{"formula": "NbWSSe3", "sg": "P3m1", "case": "I_{Se} center (site 1 of 3), 1 out of 12", "xc": "PBE+D3(BJ)", "a-axis length [angstrom]": 3.333, "c [angstrom]": 12.65, "doped-site bond distance d_avg, averaged over the 3 nearest neighbours [angstrom]": 2.804, "atomic volume change ΔΩ/Ω_0 [%]": 2.233}
{"formula": "B2TaNbO8", "sg": "I-4m2", "case": "neutral Ta-on-Nb antisite, 48-atom cell", "xc": "HSE06@PBE", "theoretical widest gap in the density of states around E_F [eV]": 5.003, "theoretical energy of the lowest unoccupied state relative to the highest occupied state [eV]": 5.003}
{"formula": "InS", "case": "P substituting for S in a sheet, 12.5% P", "xc": "DFT (PBEsol)", "E_vac − E_CBM [eV]": 5.90}
{"formula": "zinc-blende ZnSe", "sg": "F-43m", "case": "(110) surface, 4.0 Å film", "xc": "GLLB-SC", "theoretical energy gap [eV]": 4.22, "observed": "ZnSe (F-43m): band gap 2.7 eV (p-type)"}
{"formula": "beta-Si3N4", "sg": "P63/m", "case": "C_{N} center (site 1 of 2), 1 out of 16", "xc": "PBE+D3(BJ)", "theoretical widest gap in the density of states around E_F [eV]": 2.842, "theoretical energy of the lowest unoccupied state relative to the highest occupied state [eV]": 0.521, "observed": "undoped Si3N4 (amorphous): band gap 5.0 eV (298 K)"}
{"formula": "lautite (CuAsS)", "sg": "Pnma", "xc": "MACE-MPA-0 (machine-learned potential)", "average volume per atom [Å3/atom]": 20.1, "observed": "volume 19.37 Å³/atom (diffraction)"}
{"formula": "ordered GaTe0.75S0.25", "case": "isolated sheet", "xc": "DFT (PBE)", "remark": "doubtful", "E_vac − E_CBM [eV]": 4.37}
{"formula": "Hf2TiC3", "sg": "I4/mmm", "xc": "DFT (PBEsol)", "density of states within about 0.2 eV of the Fermi energy [states/eV per atom]": 0.139, "Voigt–Reuss–Hill shear modulus [GPa]": 185.0, "VRH Young's modulus [GPa]": 445.0, "single-crystal elastic constant C11 [GPa]": 493.5, "single-crystal elastic constant C12 [GPa]": 146.8, "single-crystal elastic constant C13 [GPa]": 105.6}
{"formula": "InGa2N3", "sg": "Cmc21", "case": "(100) face, film thickness 14.9 Å", "xc": "DFT (PBEsol)", "ionization potential (IP) [eV]": 6.10}
{"formula": "Ga3AsSb2", "sg": "P3m1", "case": "neutral As-on-Ga antisite (next to 3 As and 1 Sb), 24-atom cell, from the pure elements", "xc": "PET-OMat-S (machine-learned potential)", "formation energy [eV]": 1.35}
{"formula": "ordered Sc0.5In0.5N", "sg": "P2/m", "case": "neutral V_{Sc} center (site 2 of 2), 24 atoms per supercell", "xc": "DFT (PBEsol)", "remark": "doubtful: the moment doesn't fit the electron count, so bands are partly filled on this k-mesh", "net μ_spin per cell [μB]": 2.099, "largest single-site spin moment (m_max) [μB]": 0.170}
{"formula": "In3NPAs", "sg": "P3m1", "case": "C_{P} center, 1 out of 4", "xc": "DFT (PBEsol)", "energy of substitution [eV]": 2.43}
{"formula": "In2GaAl3N6", "sg": "Cm", "case": "Sn_{Al} center (site 1 of 3), 1 out of 9", "xc": "DFT (PBE)", "a-axis length [angstrom]": 12.23, "b-axis lattice constant [angstrom]": 3.302, "c [angstrom]": 7.891, "doped-site bond distance d_avg, averaged over the 4 nearest neighbours [angstrom]": 2.102, "atomic volume change ΔΩ/Ω_0 [%]": 2.990}
{"formula": "Ge4S2SeTe", "sg": "Cm", "xc": "DFT (PBEsol)", "Debye temperature from elastic constants [K]": 216.1}
{"formula": "TaSiAs", "sg": "P4/nmm", "case": "(100) face, film thickness 5.2 Å", "xc": "DFT-LDA", "E_vac − E_F [eV]": 4.93}
{"formula": "BaPbSn2F8", "case": "neutral V_{F} center (site 4 of 4) in a sheet, 24 atoms per supercell", "xc": "HSE03", "remark": "doubtful", "ionization potential (IP) [eV]": 3.78}